Q: What does DFT (PBEsol) give for HfAgPtZn (space group I-4m2)?
A: The density of states within about 0.2 eV of the Fermi level is 0.526 states/eV per atom, the mean Fermi velocity is 5.136 10⁵ m/s, the shear modulus (Hill average) is 23.48 GPa, the Young's modulus (Hill average) is 67.23 GPa, the Drude plasma energy (mean over directions) is 4.870 eV and the resistivity times mean free path, ρλ (mean over directions) is 11.52 10⁻¹⁶ Ω m².

Task: estimate the DFT (PBEsol) result for the Nb-Ni-Ru compound Nb₈Ni₃Ru (space group C2/m, #12) (-3% isotropic strain within the (001) plane).
Answer: density of states within about 0.4 eV of the Fermi level 0.985 states/eV per atom, energy relative to the unstrained cell 23.72 meV/atom and mean in-plane stress, positive in tension -8.282 GPa

Task: estimate the OFR2 result for SrCuZn2Ga (space group Imm2).
Answer: formation energy -0.26 eV/atom

Q: What does rMGGAC give for KHIBr (space group P63mc)?
A: The hole mass (harmonic mean over directions) is 2.610 m_e.

Q: What does DFT (PBEsol) give for LaAlPb (space group I41md)?
A: The density of states within about 0.2 eV of the Fermi level is 0.386 states/eV per atom.

Q: What does DFT (PBEsol) give for BaAg₂SiS₂Te₂ (space group C2, #5) (remark: without LO-TO splitting)?
A: The highest zone-center phonon is 517 cm-1.

Q: What does RPA@r2SCAN give for HgSbAs (space group P3m1, #156)?
A: The formation energy is 0.08 eV/atom.

Q: What does DFT (PBEsol) give for the titanium molybdenum silicide Ti₃MoSi₂ (space group Fmm2, #42) (uniaxial strain ∥ [010]: +1%)?
A: The density of states within about 0.2 eV of the Fermi level is 0.773 states/eV per atom, the energy relative to the unstrained cell is 1.374 meV/atom and the uniaxial stress, positive in tension is 2.845 GPa.

Task: estimate the DFT (PBEsol) result for DyCoSi3 (space group I4mm) (on the lattice of DyIrSi3).
Answer: mean distance to the nearest neighbour 2.416 Å and mean distance from the Co site to its 5 nearest neighbours 2.276 Å

Task: estimate the M06-SX result for InGa3PSb2As (space group Pmm2) (-3% uniaxial strain along [001]).
Answer: calculated smallest direct gap 0.659 eV

Q: What does r2SCAN meta-GGA give for the Au-Zn compound AuZn₅ (space group P6̄2m, #189) (remark: without LO-TO splitting)?
A: The highest zone-center phonon is 205 cm-1.

Task: estimate the HSE06 hybrid DFT result for VS (space group Pnma).
Answer: density of states within about 0.2 eV of the Fermi level 0.400 states/eV per atom

Q: What does vdW-DF3-opt2 give for Cs₂MgC₂O₆ (space group R3̄m, #166)?
A: The volume is 15.0 Å³/atom.

Q: What does DFT (PBEsol) give for ordered Cs₀.₅Na₀.₅Li₂As₀.₅P₀.₅ (space group Pmm2, #25)?
A: The volume is 22.5 Å³/atom.

Q: What does PET-OMat-S (machine-learned potential) give for ordered Hg₀.₂Cd₀.₆Zn₀.₂Te (space group R3m, #160) (remark: without LO-TO splitting)?
A: The highest zone-center phonon is 171 cm-1.

Q: What does r2SCAN meta-GGA give for the Zn-Sn-Bi compound ZnSnBi₂ (space group R3m, #160)?
A: The lowest optical phonon at the zone centre (negative if imaginary) is 26.85 cm⁻¹.

Q: What does DFT (PBEsol) give for MgZn4S3Se2 (space group R3m) (+1.2% uniaxial strain along [1-100])?
A: The calculated band gap is 1.44 eV.

Task: estimate the DFT (PBEsol) result for AgCuGa₂Se₂Te₂ (space group C2, #5) (remark: doubtful: the gap is so narrow that the bands may be crossed or inverted).
Answer: calculated band gap 0.12 eV

Task: estimate the r2SCAN+rVV10 result for the calcium scandium copper telluride CaScCuTe₃ (space group P2₁/m, #11).
Answer: volume 26.9 Å³/atom

Task: estimate the DFT (PBEsol) result for Sc2InYN4 (space group R-3m).
Answer: elastic constant C13 98.36 GPa, elastic constant C33 369.8 GPa, elastic constant C44 104.7 GPa, Poisson's ratio (Hill average) 0.241, longitudinal speed of sound in a polycrystal 7.706 km/s and transverse speed of sound in a polycrystal 4.499 km/s

Task: estimate the BEEF-vdW result for the Mn-Al compound MnAl (space group P4/mmm, #123) (under 5 GPa pressure).
Answer: magnetic moment 0.93 μB/atom

Task: estimate the DFT (PBEsol) result for the Hf-Sc-Cu compound HfScCu (space group I4mm, #107).
Answer: calculated band gap 0.00 eV

Q: What does DD-r2SCANH give for InAlP2 (space group P-4m2) (at 1 GPa)?
A: The calculated smallest direct gap is 2.330 eV.
Measurements on In0.5Al0.5P (zincblende random alloy, F-43m) find a smallest direct gap of 2.6 eV (film, low-temperature optical absorption).

Task: estimate the DFT (PBEsol) result for the mercury molybdenum oxide HgMoO₄ (space group C2/c, #15) (uniaxial strain ∥ [100]: +2.4%).
Answer: calculated band gap 1.97 eV

Q: What does r2SCAN+D4 give for Sr₂ZnTeO₆ (space group C2/m, #12)?
A: The electron effective mass is 0.36 m_e.

Q: What does DFT-LDA give for the zinc silicide Zn₂Si (space group Fm3̄m, #225) (-1% isotropic strain within the (001) plane) (remark: without LO-TO splitting)?
A: The highest zone-center phonon is 265 cm-1.

Task: estimate the rVV10 result for Zn2Al2Se5 (space group P-3m1).
Answer: volume 23.5 Å³/atom

Task: estimate the HSE06 hybrid DFT result for In₅Ga₂P₃Bi₄ (space group R3m, #160).
Answer: volume 31.0 Å³/atom

Task: estimate the HSE06 hybrid DFT result for the lanthanum oxide LaO₂ (space group C2/m, #12).
Answer: calculated band gap 5.35 eV

Task: estimate the DFT (PBEsol) result for the Ru-Rh-Ag compound Ru₃Rh₂Ag (space group P3m1, #156).
Answer: elastic constant C33 466.0 GPa, elastic constant C44 97.92 GPa, Drude plasma energy (mean over directions) 6.902 eV, Drude plasma energy (in the basal plane) 7.712 eV, Drude plasma energy (along c) 4.894 eV and resistivity times mean free path, ρλ (mean over directions) 5.506 10⁻¹⁶ Ω m²

Task: estimate the DFT-LDA result for the niobium molybdenum oxide Nb₂MoO₈ (space group Cm, #8).
Answer: hole mass (harmonic mean over directions) 2.021 m_e

Task: estimate the PET-MAD-S 1.6 (machine-learned potential) result for Na₃AgCl₃Br (space group Pm3̄m, #221).
Answer: bulk modulus 32 GPa